Pt5SnPb intermetallic (No. 123) was studied in PET-MAD-S 1.6 (machine-learned potential) (remark: without LO-TO splitting), where its highest zone-center phonon equals 170 cm⁻¹.
ordered Ba0.5Ca0.5PbO3 (No. 123) was studied in SevenNet-l3i5 (machine-learned potential) (remark: without LO-TO splitting), where its highest zone-center phonon equals 602 cm⁻¹.
Within SevenNet-l3i5 (machine-learned potential), zircon-type BO4Ta (remark: without LO-TO splitting) is found to have a highest zone-center phonon of 952 cm⁻¹.
TaCr2 intermetallic (No. 194) (at 15 GPa) was studied in DFT (PBEsol) (remark: without LO-TO splitting), where its highest zone-center phonon equals 436 cm⁻¹.
Within SevenNet-l3i5+D3(BJ) (machine-learned potential), ordered In0.75Ga0.25Se0.75S0.25 (No. 156) (remark: without LO-TO splitting) is found to have a highest zone-center phonon of 270 cm⁻¹.
Within DFT (PBE), ordered Sn0.25Si0.25Ge0.5O2 (No. 10) (remark: without LO-TO splitting) is found to have a highest zone-center phonon of 814 cm⁻¹.
Within PET-MAD-S 1.6 (machine-learned potential), AgCu2Al intermetallic (No. 44) (remark: without LO-TO splitting) is found to have a highest zone-center phonon of 295 cm⁻¹.
Within DFT-LDA, HfO2 (hafnium(IV) oxide) (No. 136) (on the lattice of TiO2) (remark: without LO-TO splitting) is found to have a highest zone-center phonon of 1053 cm⁻¹. Experiment gives unstrained HfO2 (monoclinic, P21/c) a highest zone-centre phonon of 774 cm⁻¹ (highest Raman-active mode, Raman spectroscopy).
fluorite-type barium dichloride was studied in DFT (PBEsol) (remark: without LO-TO splitting), where its highest zone-center phonon equals 164 cm⁻¹.
BaCdSn2O6 (R3) was studied in MACE-MPA-0 (machine-learned potential) (remark: without LO-TO splitting), where its highest zone-center phonon equals 592 cm⁻¹.
Within PBEsol+D3, wurtzite GaSb (P63mc) (+3.38% shear strain between [1-100] and [11-20]) (remark: without LO-TO splitting) is found to have a highest zone-center phonon of 229 cm⁻¹. In the lab, unstrained GaSb (zinc blende, F-43m) shows a highest zone-centre phonon of 225.6 cm⁻¹ (Raman scattering).
Within MACE-MPA-0 (machine-learned potential), HgN2Si (No. 156) (remark: without LO-TO splitting) is found to have a highest zone-center phonon of 999 cm⁻¹.
Within DFT-LDA, ordered Si0.125Ge0.875 (No. 25) (+0.75% shear strain between [100] and [010]) (remark: without LO-TO splitting) is found to have a highest zone-center phonon of 397 cm⁻¹.
In2Ga3PAs4 (R3m) was studied in PBE+D3 (remark: without LO-TO splitting), where its highest zone-center phonon equals 346 cm⁻¹.
Within PET-MAD-S 1.6 (machine-learned potential), SnGeO4 (Cmmm) (+1.5% uniaxial strain along [010]) (remark: without LO-TO splitting) is found to have a highest zone-center phonon of 787 cm⁻¹.
Within PET-MAD-S 1.6 (machine-learned potential), Au2V3S6Te (P-62m) (remark: without LO-TO splitting) is found to have a highest zone-center phonon of 465 cm⁻¹.
Within MACE-MPA-0 (machine-learned potential), ordered In0.6Al0.4As0.8P0.2 (No. 160) (remark: without LO-TO splitting) is found to have a highest zone-center phonon of 412 cm⁻¹.
Within GFN1-xTB (tight binding), ordered AlP0.5As0.5 (No. 160) (remark: without LO-TO splitting) is found to have a highest zone-center phonon of 419 cm⁻¹.
the ruthenium cobalt nickel silicide RuCoNiSi6 (No. 156) was studied in PET-OMat-S (machine-learned potential) (remark: without LO-TO splitting), where its highest zone-center phonon equals 361 cm⁻¹.
BiCl (bismuth(I) chloride) (No. 12) was studied in rVV10 (remark: without LO-TO splitting), where its highest zone-center phonon equals 216 cm⁻¹.
Within MACE-MPA-0 (machine-learned potential), ordered MgS0.5Se0.5 (No. 123) (remark: without LO-TO splitting) is found to have a highest zone-center phonon of 254 cm⁻¹.
Within DFT (PBEsol), Ge3Si2 (R3m) (remark: without LO-TO splitting) is found to have a highest zone-center phonon of 465 cm⁻¹.
Within PET-OMat-S (machine-learned potential), ordered Mg0.75Zn0.25O (No. 221) (remark: without LO-TO splitting) is found to have a highest zone-center phonon of 503 cm⁻¹.
Within PET-OMAD-S (machine-learned potential), a nanosheet of PbF2 (plumbous fluoride) (remark: without LO-TO splitting) is found to have a highest zone-center phonon of 242 cm⁻¹.
AlAsPTl (No. 156) was studied in SevenNet-0 (machine-learned potential) (remark: without LO-TO splitting), where its highest zone-center phonon equals 402 cm⁻¹.
Within DFT (PBEsol), rutile manganous fluoride (+1.2% biaxial strain in the (001) plane) (remark: not the ground state; without LO-TO splitting) is found to have a highest zone-center phonon of 454 cm⁻¹. When unstrained MnF2 (P42/mnm) is measured, the highest zone-centre phonon is 476 cm⁻¹ (polarized Raman scattering at room temperature).
Within PBE+D3(BJ), AlAs3Sb2 (No. 156) (remark: doubtful: it relaxed to a cell whose proportions differ from the given one's by over 8%; without LO-TO splitting) is found to have a highest zone-center phonon of 384 cm⁻¹.
WMo2 intermetallic (No. 164) (+1.2% uniaxial strain along [0001]) was studied in DFT (PBEsol) (remark: without LO-TO splitting), where its highest zone-center phonon equals 241 cm⁻¹.
Li2SrTa2O7 (I4/mmm) (+2.4% biaxial strain in the (001) plane, other dimensions held) was studied in DFT (PBE) (remark: without LO-TO splitting), where its highest zone-center phonon equals 755 cm⁻¹.
ordered HfGe0.5Si0.5O4 (No. 35) was studied in MACE-MPA-0 (machine-learned potential) (remark: without LO-TO splitting), where its highest zone-center phonon equals 829 cm⁻¹.
Within PET-OMat-S (machine-learned potential), B8C4LaY (No. 139) (remark: without LO-TO splitting) is found to have a highest zone-center phonon of 1360 cm⁻¹.
NiCu3 intermetallic (No. 221) was studied in PET-OMAD-S (machine-learned potential) (remark: without LO-TO splitting), where its highest zone-center phonon equals 267 cm⁻¹.